DFT results

Experiment gives LaFeO3 (orthorhombic perovskite, Pnma) at ambient pressure an ordered moment of 4.6 μB (for Fe). When rhombohedral lanthanum ferrite (at 4 gigapascals) is calculated with DFT (PBEsol), the m_h* (harmonic average over directions) is 0.483 m0 and the maximum spin magnetic moment on a single atom is 3.622 μB.

Experimentally, Co (hcp, P63/mmc) at ambient pressure has a saturation moment per atom of 1.715 μB (0 K). We ran DFT (PBEsol) on hcp Co in P63/mmc (at 15 GPa) and found that its net magnetic moment μ is 1.53 μB/atom.

We ran DFT (PBE) on ordered Ta₀.₇₅Nb₀.₂₅Ru in Pmmm (at 1.5 gigapascals) and found that its DOS within ~0.2 eV of E_F is 0.859 states/eV per atom.

When ScCd in Pm3̄m (fixed ScPt cell) is calculated with SevenNet-l3i5 (machine-learned potential), the G_Hill is 33.75 GPa, the Young's modulus E in the Hill approximation is 94.98 GPa, the c11 is 184.8 GPa, the c12 is 163.4 GPa, the c44 is 69.27 GPa and the ν (Hill average) is 0.407.

We ran hybrid DFT (HSE06) on ordered GeZr₀.₅Ti₀.₅O₃ in R3m (uniaxial strain ∥ [0001]: +1.2%) and found that its calculated smallest direct gap is 3.774 eV.

We ran AM05 on ordered AlP₀.₂₅As₀.₇₅ in R3m (remark: doubtful: it includes the strain energy of another functional's geometry) and found that its formation energy is -0.42 eV/atom.

When Ge3Si in P-4m2 is calculated with DFT (PBEsol), the volume is 22.2 Å³ per atom.

When LiC in Fm3̄m is calculated with DFT (PBEsol) (remark: doubtful), the mean nearest-neighbour distance is 2.103 Å, the a-axis lattice constant is 4.207 Å and the shortest distance between lithium and a neighbouring atom is 2.103 Å.

When cadmium chloride (CdCl₂) in R3̄m is calculated with rev-vdW-DF2, the G_Hill is 10.48 GPa, the Young's modulus E in the Hill approximation is 27.09 GPa, the c11 is 53.23 GPa, the c12 is 20.60 GPa and the c13 is 11.54 GPa.

We ran DFT (PBEsol) on ordered Si₀.₅Sn₀.₅ in P6₃mc and found that its calculated density is 4.527 g/cm3, its mean nearest-neighbour distance is 2.592 Å, its a-axis lattice constant is 4.226 Å, its lattice constant c is 6.961 Å and its shortest distance between tin and a neighbouring atom is 2.592 Å.

When ordered In₀.₅Al₀.₅N in R3m is calculated with DFT (r2SCAN), the volume is 12.9 Å³ per atom.

When LaTeCl in P4/nmm (uniaxial strain ∥ [110]: -1.2%) is calculated with SCAN, the m_h* (harmonic average over directions) is 0.470 m0, the energy relative to the unstrained structure is 1.333 meV/atom and the uniaxial stress (+ tensile, − compressive) is -1.204 GPa.